First-principles data

- K₂CdGeO₄ (I4̄, #82): BEEF-vdW calculated minimum direct band gap 2.515 eV
- half-Heusler MgCuSb: HISS (remark: without LO-TO splitting) highest Γ-point phonon frequency 206 cm^-1
- TiPt₂S₃Se₃ (Cm, #8), -0.75% biaxial strain in the (001) plane: r2SCAN+D3(BJ) strain energy 1.212 meV/atom, average in-plane stress (tensile positive) -1.281 GPa
- Ga₃AlAs₃Sb (R3m, #160), +2.4% shear strain between [0001] and [1-100]: PET-OMat-S+D3(BJ) (machine-learned potential) strain energy 1.393 meV/atom, shearing stress (τ) 0.771 GPa
- TiPdNiAl (F4̄3m, #216): HSE DOS near EF (about ±0.2 eV) 0.635 states/eV per atom, mean carrier speed at the Fermi energy 4.145 10⁵ m/s
- Ca₃S₂BrCl (Cm, #8): r2SCAN-L (remark: doubtful: it includes the strain energy of another functional's geometry) formation enthalpy -2.4 eV per atom
- Al4S4TeSe (Cm), -3% biaxial strain in the (100) plane: HSE06+D3(BJ) frequency of the lowest Γ-point optical mode (negative values denote imaginary frequencies) 55.58 cm^-1
- Rb2KInBr4 (P2/m), +1% uniaxial strain along [001]: WC atomic volume 38 Å^3/atom
- Ti₂Pt₃ (C2/m, #12): EAM (force field) (remark: without LO-TO splitting) highest Γ-point phonon frequency 284 cm^-1
- Na2NiO2 (R-3m): GGA-PBEsol (remark: doubtful) lattice parameter c 25.03 Å
- W (P6/mmm, #191): DFT-LDA (remark: without LO-TO splitting) highest Γ-point phonon frequency 179 cm^-1
- YCN2F (Cmcm): r²SCAN density 4.180 g cm⁻³, mean nearest-neighbor separation 1.637 Å, a-axis lattice constant 3.490 Å, b 9.063 Å, lattice parameter c 7.431 Å, average distance from the Y site to its 9 nearest neighbors 2.512 Å
- Sc6CoNi3Zn2 (I4mm): PET-OMat-S (machine-learned potential) bulk modulus 92 GPa
- Hg2SeTe (P3m1), on the lattice of Cd2SeTe: SG4 (remark: without LO-TO splitting) highest Γ-point phonon frequency 172 cm^-1
- chalcopyrite AgGaS2 (I-42d), -1.5% uniaxial strain along [001]: GGA-PBEsol atomic volume 21 Å^3/atom; vs experimental value: unstrained AgGaS2 (I-42d): volume = 21.30 Å³/atom (diffraction)
- ordered Rb₀.₅K₁.₅Po (P4̄m2, #115): GGA-PBEsol (remark: doubtful) harmonic mean of the directional hole effective masses 2.262 mₑ
- ZrNiCuAl (F4̄3m, #216): EAM (force field) atomic volume 15 Å^3/atom
- Co₂PtNi (I4/mmm, #139), -1% biaxial strain in the (100) plane: r²SCAN (remark: without LO-TO splitting) highest Γ-point phonon frequency 265 cm^-1
- RbLi₂BiBr₅Cl (P1, #1): DD-r2SCANH calculated band gap Eg 5.7 eV
- Sr₂CN₂F₂ (P3̄m1, #164), -1% uniaxial strain along [1-100]: SevenNet-l3i5 (machine-learned potential) frequency of the lowest Γ-point optical mode (negative values denote imaginary frequencies) 72.47 cm^-1
- HfSi₆C₂Ge₅ (R3m, #160): MACE-MPA-0 (machine-learned potential) frequency of the lowest Γ-point optical mode (negative values denote imaginary frequencies) 28.86 cm^-1
- Y₃ScGe₄ (Cm, #8): r²SCAN avg. distance from Sc to its 7 NNs 2.987 Å, avg. distance from Y to its 7 NNs 3.005 Å
- LaCu₃ (R3̄m, #166): HSE atomic volume 19 Å^3/atom
- CaHg₂Zn₂Te₅ (R3m, #160): r²SCAN electron effective mass 0.07 mₑ